Calculated properties

Within revPBE, ZnMn2O4 (zinc manganese oxide) [No. 141] is found to have a ΔHf of -1.5 eV/atom. Experimentally, ZnMn2O4 (I41/amd) has a formation enthalpy of -1337 kJ/mol (hetaerolite, 298.15 K). Within LDA, c-trihafnium tetranitride is found to have an orientation-averaged shear modulus G of 161 GPa, an aggregate Young's modulus of 405 GPa, an effective isotropic Poisson ratio of 0.255, a C11 of 501 GPa, a C12 of 164 GPa and a C13 of 164 GPa. LiGaSe2 (lithium selenogallate) [No. 33] (at the r²SCAN equilibrium geometry) was studied in PBE0, where its calculated VBM–CBM gap equals 3.9 eV. Experiment gives it a band gap of 3.66 eV (at 80 K, from the optical absorption edge, on a single crystal). monoclinic thorium dicarbide was studied in HSE06, where its ΔHf equals -0.3 eV/atom. In experiments on ThC2 (C2/c), the formation enthalpy is -117 kJ/mol (α, monoclinic).